Computed values

orthorhombic ordered FeS0.25Te0.75 (Pmm2); PET-OMat-S (machine-learned potential) (remark: doubtful: it relaxed to a cell whose proportions differ from the given one's by over 8%); mean atomic volume 22.4 Å³ per atom
PbGe2SeTe2 (P3m1); DFT-LDA; mean atomic volume 26.0 Å³ per atom
monoclinic ordered Ge0.5Si0.5O2 (C2); rigid-ion Morse (force field); mean atomic volume 17.6 Å³ per atom
trigonal NbMoSe3S (P3m1), -1.5% biaxial strain in the (0001) plane; rev-vdW-DF2; mean atomic volume 20.4 Å³ per atom
tetragonal Ba2TiSnO6 (P4/mmm), -1.5% biaxial strain in the (001) plane; rigid-ion Morse (force field); mean atomic volume 13.2 Å³ per atom
lisitsynite (KBSi2O6), at 3 GPa; r²SCAN; mean atomic volume 11.7 Å³ per atom; vs observed: KBSi2O6 (P212121) at ambient pressure: volume 12.23 Å³/atom (diffraction)
trigonal W4MoCAs4 (P3m1); GGA-PBE; mean atomic volume 15.1 Å³ per atom
chalcopyrite CuGaTe2; PET-OMAD-S (machine-learned potential); mean atomic volume 26.9 Å³ per atom